Calculated properties

| Crystal | Space group | Case | measured | Theory | Remark | Result |
|---|---|---|---|---|---|---|
| trigonal intermetallic PtNiCuAl3 | P3m1 | silver substituting for copper, 1 out of 6 | - | PET-OMAD-S (machine-learned potential) | - | substitution energy 0.61 eV |
| rhombohedral Ti2PS2 | R-3m | two-dimensional (2D) nanosheet, 2L | - | r²SCAN+D3(BJ) | - | cleavage energy 0.52 J/m2 |
| trigonal potassium vanadium oxide K3V5O14 | P31m | tin substituting for vanadium (4-fold site), 1 out of 10 | - | HSE06 | doubtful: the k-mesh, or the interpolation on it, may be too coarse | calculated gap between filled and empty levels 0.335 eV |
| zircon-type LuVO4 | I41/amd | Pd substituting for V, 1 in 6 | undoped LuVO4 (I41/amd): band gap = 3.76 eV (optical absorption) | PBE0 | doubtful | calculated widest gap near the Fermi level 2.755 eV |